Simulation summary

| Crystal | Symmetry | System | Method | Remark | Highest zone-center phonon frequency [cm-1] | experimental value |
|---|---|---|---|---|---|---|
| rhombohedral Ir3NiSi4 | #146 | - | PET-OMat-S (machine-learned potential) | without LO-TO splitting | 366 | - |
| orthorhombic Ru2GeSi | #31 | - | PBE | without LO-TO splitting | 379 | - |
| AlGa3N4 | P3m1 | -1.5% uniaxial strain along [11-20] | GFN1-xTB (tight binding) | without LO-TO splitting | 524 | - |
| cubic double perovskite cesium silver indium bromide | - | at 1.5 GPa | PET-MAD-S 1.6 (machine-learned potential) | without LO-TO splitting | 188 | - |
| rock-salt TiC | Fm-3m | at 9 GPa | GFN1-xTB (tight binding) | without LO-TO splitting | 415 | - |
| trigonal Cu2GaAlO4 | #164 | - | SevenNet-0 (machine-learned potential) | without LO-TO splitting | 751 | - |
| tetragonal Zr3GeO8 | #123 | - | r2SCAN | without LO-TO splitting | 696 | - |
| hexagonal copper scandium oxide | #194 | on the lattice of CuGaO2 | MACE-MPA-0 (machine-learned potential) | without LO-TO splitting | 801 | - |
| NbMoSi4 | Cmmm | - | PBEsol | without LO-TO splitting | 392 | - |
| cubic Na3TaSe4 | #217 | - | LDA | without LO-TO splitting | 268 | - |
| WSSe | P-3m1 | +1.5% uniaxial strain along [11-20], other dimensions held | PBE+D3(BJ) | without LO-TO splitting | 417 | WSSe (Janus 2H-type monolayer, P3m1): highest zone-centre phonon = 423 cm⁻¹ (monolayer, 10 K, Raman) |
| Cu2InScO4 | P-3m1 | on the lattice of Cu2InAlO4 | r2SCAN | without LO-TO splitting | 812 | - |
| Hg2SeTe | R3m | - | optB88-vdW | without LO-TO splitting | 150 | - |
| GeBi2S2Te2 | - | two-dimensional crystal | PET-OMat-S (machine-learned potential) | without LO-TO splitting | 225 | - |
| tetragonal TiNiAl2 | #139 | +1.5% uniaxial strain along [001] | PBE | without LO-TO splitting | 346 | - |
| orthorhombic CTiO4 | #65 | - | PBEsol | doubtful; without LO-TO splitting | 871 | - |
| rhombohedral yttrium indium oxide | #155 | - | SevenNet-l3i5+D3(BJ) (machine-learned potential) | without LO-TO splitting | 576 | YInO3 (P63cm): highest zone-centre phonon = 611 cm⁻¹ (powder, 295 K, Raman) |
| wurtzite aluminum antimonide | - | - | PBEsol | without LO-TO splitting | 319 | AlSb (F-43m): highest zone-centre phonon = 319 cm⁻¹ (infrared reststrahlen reflectivity) |
| BiSbS3 | - | two-dimensional crystal | PET-OMat-S (machine-learned potential) | without LO-TO splitting | 266 | - |
| WC-type NbN | P-6m2 | -1.2% biaxial strain in the (10-10) plane | PET-OMat-S (machine-learned potential) | without LO-TO splitting | 557 | - |
| monoclinic RuCo3Ge2Si2 | #8 | - | MACE-MPA-0 (machine-learned potential) | without LO-TO splitting | 393 | - |
| tetragonal LaScGaN3 | #107 | - | PET-OMAD-S (machine-learned potential) | without LO-TO splitting | 609 | - |
| rhombohedral AlCu | #166 | +2.4% uniaxial strain along [0001] | PW91 | without LO-TO splitting | 284 | - |
| tetragonal Ni2NF | #115 | - | LDA | doubtful; without LO-TO splitting | 849 | - |
| InAlN2 | P-6m2 | - | LDA | without LO-TO splitting | 687 | - |
| trigonal Pb2MgS2Se | #164 | +2% biaxial strain in the (0001) plane | SevenNet-l3i5 (machine-learned potential) | without LO-TO splitting | 228 | - |
| monoclinic Sn5Ge3Si2 | #8 | - | GFN1-xTB (tight binding) | without LO-TO splitting | 369 | - |
| w-indium nitride | - | +1% biaxial strain in the (10-10) plane | SevenNet-l3i5+D3(BJ) (machine-learned potential) | without LO-TO splitting | 559 | InN (F-43m): highest zone-centre phonon = 457 cm⁻¹ (film, Raman scattering) |
| zinc-blende CdS | F-43m | - | LDA | without LO-TO splitting | 256 | CdS (F-43m): highest zone-centre phonon = 246 cm⁻¹ (film, 4.1 nm, 100 K, in situ resonant Raman) |
| InTe | R3m | - | SevenNet-l3i5+D3(BJ) (machine-learned potential) | without LO-TO splitting | 191 | - |
| cubic W6GaAl | #200 | - | PET-OMat-S (machine-learned potential) | without LO-TO splitting | 340 | - |
| tetragonal NiFe2Co | #139 | - | MEAM (force field) | doubtful: it relaxed to a cell whose proportions differ from the given one's by over 8%; without LO-TO splitting | 276 | - |